Computed values

CdAl2Se2Te2 (space group C2, no. 5), -3% biaxial strain in the (001) plane by PBEsol => longest Al bond length in the first coordination shell 2.622 angstrom, lattice strain Δd/d0 of the (001) planes 2.427 %
NbPS (space group Immm, no. 71) by PBEsol => longest P bond length in the first coordination shell 2.569 angstrom
SrNbO2S (space group P4/mmm, no. 123) by MACE-MPA-0 (machine-learned potential) => wavenumber of the lowest-lying optical phonon at the Brillouin zone centre (negative if imaginary) -135.5 1/cm
L10 NiCu, -2.4% biaxial strain in the (001) plane, other dimensions held by PET-OMat-S (machine-learned potential) => strain energy Es 16.50 meV/atom, mean in-plane stress σ∥ (positive = tensile) -10.49 GPa
KYAg8 (space group C2/m, no. 12), -3% biaxial strain in the (001) plane by PBE => longest Y bond length in the first coordination shell 4.083 angstrom, lattice strain Δd/d0 of the (001) planes 6.389 %
HfZrTi2O8 (space group I-4, no. 82), +1.5% biaxial strain in the (001) plane by PBE => volume 11 Å³ per atom
LiNbO3 (lithium niobate) (space group Pna21, no. 33), -1.2% biaxial strain in the (001) plane by MACE-MPA-0+D3(BJ) (machine-learned potential) => volume 11 Å³ per atom; vs expt.: unstrained LiNbO3 (R3c): volume 10.62 Å³/atom (293 K, diffraction)
LiV2O4 spinel, +1.5% biaxial strain in the (001) plane, other dimensions held by CHGNet 0.3.0 (machine-learned potential) => strain energy Es 1.488 meV/atom, mean in-plane stress σ∥ (positive = tensile) 1.549 GPa
TiTaCo8Cu2 (space group R3m, no. 160), -1% uniaxial strain along [0001] by vdW-DF-C09 => density of electronic states g(E) within roughly 0.4 eV on either side of the Fermi level 1.274 states/eV per atom, spin polarisation of the electronic states near the Fermi level -45.16 %, maximum site-projected spin moment 0.914 μ_B
Mg2ScTa (space group Pmm2) by PBEsol => a-axis lattice constant 2.901 angstrom, unit-cell parameter b 5.275 angstrom, lattice constant c 5.258 angstrom, density 5.665 g/cc, average nearest-neighbour interatomic distance 2.901 angstrom, shortest Sc–neighbor distance in the first coordination shell 2.901 angstrom
K2FI (space group P4/mmm), at 1 GPa by HSE06@PBE => computed lowest direct band-gap energy E_dir 3.964 eV
Cu2NiPbS4 (space group I-4, no. 82) by SevenNet-0 (machine-learned potential) => bulk modulus B 61 GPa